First-principles data

SnSi$_{5}$Ge$_{6}$ [Pm], uniaxial strain ∥ [100]: -1.6%
functional: r2SCAN
longest Si bond length in the first coordination shell: 2.436 Å
average Poisson strain: 0.318 %

GdAg$_{3}$Al$_{7}$ [R$\bar{3}$c]
functional: PBE+U
atomic volume: 18.6 Å3/atom

yttrium hexaboride [Pm$\bar{3}$m], (111) in-plane biaxial strain of +2.25%
functional: SCAN
mean density of states in a window of roughly ±0.2 eV centred on E$_{F}$: 0.118 states/eV per atom

Cd$_{2}$HgSe$_{3}$ [P3m1]
functional: PBEsol+D3(BJ)
bulk modulus: 63 GPa

hafnium nitride bromide [Pmmn]
functional: GW (G₀W₀@PBE)
calculated E$_{g}$: 3.37 eV

ScInN$_{2}$ [R$\bar{3}$m]
functional: PET-OMAD-S (machine-learned potential)
G$_{H}$: 102.8 GPa
Young's modulus E in the Hill approximation: 258.6 GPa
elastic stiffness constant C$_{11}$: 353.4 GPa
elastic stiffness constant C$_{12}$: 110.0 GPa
elastic stiffness constant C$_{13}$: 87.65 GPa
elastic stiffness constant C$_{33}$: 328.9 GPa

HfSi$_{5}$C$_{4}$Ge$_{2}$ [Pmm2]
functional: PET-MAD-S 1.6 (machine-learned potential)
atomic volume: 14.2 Å3/atom

elemental silicon
functional: WC
atomic volume: 20.1 Å3/atom
experimental value: volume = 20.02 Å³/atom (300 K, diffraction)

Al3AsSb2 [Imm2]
functional: PBE
remark: doubtful
electron effective mass: 0.10 m_0

AuNi$_{3}$Sn$_{4}$ [P2/m]
functional: LAK
remark: doubtful: it includes the strain energy of another functional's geometry
enthalpy of formation: 0.00 eV/atom

Sn$_{2}$GeSi [R3m]
functional: PBEsol
atomic volume: 28.2 Å3/atom

wurtzite AlAs [P63mc]
functional: r2SCAN
calculated E$_{g}$: 2.12 eV
experimental value: AlAs (F-43m): band gap = 2.16 eV

Ag2S [Cmcm], -0.5% biaxial strain in the (001) plane
functional: PBEsol
energy relative to the unstrained structure: 0.341 meV per atom
half-trace of the in-plane stress tensor (compression negative): -0.542 GPa

Al$_{3}$P$_{3}$N$_{8}$ [R$\bar{3}$m]
functional: PBE
remark: doubtful
orientationally averaged effective hole mass (harmonic average): 0.700 m_0

SbNbCl$_{4}$I$_{4}$ [Pmmm]
functional: PBE+D3(BJ)
remark: doubtful: the cells may differ in a second way, such as a distortion that only some of them made, so their differences needn't come from the stated change
mean density of states in a window of roughly ±0.4 eV centred on E$_{F}$: 0.274 states/eV per atom
total energy with respect to the Imm2-ordered phase: 36.60 meV per atom

Ge3Si3N8 [P-6]
functional: HSE06@PBE
calculated E$_{g}$: 4.75 eV